Ga3Pd2La (P6/mmm), +1.2% (10-10) biaxial strain / CHGNet 0.3.0 (machine-learned potential) / average volume per atom: 19 A^3/atom [expt.: unstrained Ga3Pd2La (P6/mmm): volume 18.29 Å³/atom (diffraction)]
Ga4ZnHgS8 (C2), external pressure of 3 GPa / PET-OMAD-S (machine-learned potential) / average volume per atom: 20 A^3/atom
NiTi2TaSi4 (Pm) / PET-OMat-S (machine-learned potential) / average volume per atom: 14 A^3/atom
Ru4Nb2TaTi (Amm2), external pressure of 2 GPa / DFT (PBEsol) / average volume per atom: 15 A^3/atom
Ruddlesden-Popper strontium orthostannate (I4/mmm), external pressure of 4 GPa / DFT (PBE) / average volume per atom: 15 A^3/atom
PbGe3 (Cmcm) / DFT (PBE) / average volume per atom: 28 A^3/atom
MoW2Ge2Si4 (Cm) / DFT (PBEsol) / average volume per atom: 14 A^3/atom
TiZrHf2O8 (P2), -0.8% strain applied along the [001] axis / DFT (PBEsol) / average volume per atom: 13 A^3/atom
Ga2NP (P3m1), -3% (0001) biaxial strain / PET-OMat-S (machine-learned potential) / average volume per atom: 15 A^3/atom
Heusler AlCu2Zr (Fm-3m) / r2SCAN meta-GGA / average volume per atom: 15 A^3/atom
Ba2MnCrO6 (P4/mmm) / CHGNet 0.3.0 (machine-learned potential) (remark: not the ground state) / average volume per atom: 13 A^3/atom
Al10MoW (P312), -0.5% strain applied along the [1-100] axis / EAM (force field) / average volume per atom: 17 A^3/atom
HfZrO4 (Pmmn), -1.6% biaxial strain in the (001) plane / MACE-MPA-0 (machine-learned potential) / average volume per atom: 11 A^3/atom
FeCoAgF6 (P42nm) / PBE+U / average volume per atom: 14 A^3/atom
lonsdaleite (carbon) (P63/mmc), +2% (0001) biaxial strain / MACE-MPA-0 (machine-learned potential) / average volume per atom: 6 A^3/atom [expt.: unstrained C (P63/mmc): volume 5.66 Å³/atom (diffraction)]
ZnSe (P4/nmm), +3% biaxial strain in the (001) plane / PET-MAD-S 1.6+D3(BJ) (machine-learned potential) / average volume per atom: 22 A^3/atom [expt.: unstrained ZnSe (F-43m): volume 22.76 Å³/atom (diffraction)]